First-principles data

Task: estimate the HSE06+D3 result for C6H4ClNO2 [P-1, no. 2] (at 3 gigapascals).
Answer: calculated lowest direct band-gap energy E_dir 4.415 eV and harmonic mean of the directional hole effective masses 5.294 mₑ

Task: estimate the PBEsol result for MgGeO3 [Pbca, no. 61] (-1.5% isotropic strain within the (001) plane) (remark: without LO-TO splitting).
Answer: maximum zone-center phonon frequency (no LO-TO splitting) 900 1/cm
Experimentally, unstrained MgGeO3 (Pbca) has a highest zone-centre phonon of 903 cm⁻¹ (powder, micro-Raman spectroscopy).

Q: What does MACE-MPA-0 (machine-learned potential) give for NiCo4RhCu2 [P4/mmm, no. 123] (remark: without LO-TO splitting)?
A: The maximum zone-center phonon frequency (no LO-TO splitting) is 234 1/cm.

Task: estimate the PBEsol+D3 result for orthorhombic tridymite (SiO2) [C222_1, no. 20] (under +1.8% shear between [001] and [100]).
Answer: electron effective mass m* 0.64 mₑ
In the lab, SiO2 (amorphous) shows an electron mass of 0.5 m_e (film, tunnelling effective mass, thermally grown thin oxide, Fowler-Nordheim tunnelling).

Q: What does PBEsol give for Nb2In [Cmcm]?
A: The density of states within about 0.2 eV of the Fermi energy is 0.637 states/eV per atom.

Task: estimate the PBEsol result for ordered Mg0.5Zn0.5O [I-42d, no. 122] (+0.75% isotropic strain within the (001) plane) (remark: without LO-TO splitting).
Answer: maximum zone-center phonon frequency (no LO-TO splitting) 541 1/cm

Task: estimate the PBEsol result for Pt7In3 [C2/m] (at 10 GPa).
Answer: atomic volume 15.5 Å³ per atom

Task: estimate the PBEsol result for MgAgAlSe3 [Cm].
Answer: minimum optical phonon frequency ω_min at the Γ point (imaginary modes negative) 34.63 1/cm